DFT results

[SevenNet-l3i5 (machine-learned potential)] Nb (Fm-3m): E − E_bcc = 106.2 meV atom⁻¹
[DFT (PBE)] trigonal CdZn5O6 (P3m1) (remark: doubtful: the gap is so narrow that the bands may be inverted): orientationally averaged effective hole mass (harmonic average) = 0.303 m₀
[DFT (r2SCAN)] LaBi3O8 (Cm), +3% biaxial strain in the (100) plane (remark: doubtful): orientationally averaged effective hole mass (harmonic average) = 2.639 m₀, E_strain = 15.43 meV atom⁻¹
[DFT (PBEsol)] tetragonal LiBeP (P4/nmm): cell volume per atom = 13 Å³/atom; vs measured: volume 13.15 Å³/atom (diffraction)
[SCAN] cubic perovskite SrVO3: density of states N(E) averaged over approximately EF ± 0.2 eV = 0.289 states/eV per atom
[DFT (r2SCAN)] L12 Fe3Ga (Pm-3m): C12 = 160.5 GPa, C44 = 129.2 GPa, largest local spin magnetic moment μ_spin = 2.552 μ_B, isotropic Poisson ratio (VRH) = 0.342; vs measured: Fe3Ga (Fm-3m): ordered moment 2.18 μB (for Fe, 298 K, site D)
[HSE06@PBE] 3R-molybdenum disulfide, +0.75% biaxial strain in the (0001) plane: calculated direct gap Eg,dir = 2.177 eV
[optB88-vdW] rhombohedral In2GaAlO6 (R3), +2% uniaxial strain along [0001], other dimensions held: conduction-band effective mass = 0.23 m₀
[DFT (PBEsol)] Sn2Ge2Se5S3, two-dimensional structure, +2.4% biaxial strain in its plane (remark: doubtful): electron affinity (EA) = 5.8 eV
[MACE-MPA-0 (machine-learned potential)] tetragonal Zn2InPO2 (I4/mmm): cell volume per atom = 15 Å³/atom
[DFT (PBE)] SnPb2S3 (I4/mmm): cell volume per atom = 26 Å³/atom
[PBE+D3(BJ)] NbW2MoS8 (P3m1), +2% biaxial strain in the (0001) plane: E_strain = 11.44 meV atom⁻¹, avg. in-plane stress (+ = tension) = 5.248 GPa
[PET-OMat-S (machine-learned potential)] orthorhombic VMoSi4 (Cmmm): Voigt–Reuss–Hill shear modulus = 137.7 GPa, polycrystalline Young's modulus (Hill) = 330.7 GPa
[PET-OMat-S (machine-learned potential)] NiFe2Co (P-6m2): lowest ω_opt(Γ) (< 0 if imaginary) = 64.32 cm-1
[DFT (PBE)] PtNi3SiGe3 (Pm): cell volume per atom = 14 Å³/atom
[DFT (PBEsol)] monoclinic IrCo2RuSi4 (Pm): cell volume per atom = 12 Å³/atom
[DFT (r2SCAN)] hexagonal CoCu (P-6m2): E_f = 0.1 eV atom⁻¹
[PW91] Mo3Fe3Al2 (R-3m): density of states N(E) averaged over approximately EF ± 0.2 eV = 0.686 states/eV per atom, spin polarization around the Fermi energy = 7.74 %, largest local spin magnetic moment μ_spin = 1.950 μ_B
[DFT (PBEsol)] trigonal AuPdSn2 (P-3m1): density of states N(E) averaged over approximately EF ± 0.2 eV = 0.336 states/eV per atom, mean Fermi velocity ⟨vF⟩ = 10.14 10⁵ m/s
[Stillinger-Weber (force field)] orthorhombic Cd2ZnS2Se (Imm2), +3% uniaxial strain along [100], other dimensions held: E_strain = 7.974 meV atom⁻¹, stress along the uniaxial loading direction (positive for tension) = 3.462 GPa
[SCAN] rhombohedral Hf4NbN5 (R-3m) (remark: doubtful: it includes the strain energy of another functional's geometry): E_f = -1.8 eV atom⁻¹
[DFT (r2SCAN)] cubic Rb2FeCoF6 (Fm-3m): net spin moment = 0.7 μ_B/atom
[PBE0@PBE] monoclinic Al2B3N5 (C2): calculated VBM–CBM gap = 5.2 eV
[SevenNet-0 (machine-learned potential)] trigonal MoWAl2N4 (P3m1), +1.5% uniaxial strain along [0001]: E_strain = 2.311 meV atom⁻¹, stress along the uniaxial loading direction (positive for tension) = 4.338 GPa
[PET-OMAD-S (machine-learned potential)] rhombohedral MgScGaO4 (R3m), +0.8% biaxial strain in the (0001) plane: E_strain = 1.246 meV atom⁻¹, avg. in-plane stress (+ = tension) = 2.196 GPa
[SevenNet-0 (machine-learned potential)] Sc6AlN7 (C2/m): E_f = -1.8 eV atom⁻¹
[DFT (PBE)] rhombohedral NaPt4Sb2 (R-3m): density of states N(E) averaged over approximately EF ± 0.2 eV = 0.616 states/eV per atom
[SevenNet-0 (machine-learned potential)] tetragonal Hf2Ta5C7 (I4/mmm): E_f = -0.8 eV atom⁻¹
[DFT-LDA] tetragonal Na2ClF (P4/mmm): E_f = -2.3 eV atom⁻¹
[DFT (PBEsol)] rock-salt titanium carbide: cell volume per atom = 10 Å³/atom; vs measured: volume 10.13 Å³/atom (diffraction)
[DFT-LDA] ZrWC2 (Pmm2), -3% uniaxial strain along [001]: density of states N(E) averaged over approximately EF ± 0.2 eV = 0.699 states/eV per atom, mean Fermi velocity ⟨vF⟩ = 3.189 10⁵ m/s, E_strain = 12.60 meV atom⁻¹, stress along the uniaxial loading direction (positive for tension) = -12.18 GPa
[DFT (r2SCAN)] trigonal CdHg3Zn2Se6 (P3m1): E_f = -0.5 eV atom⁻¹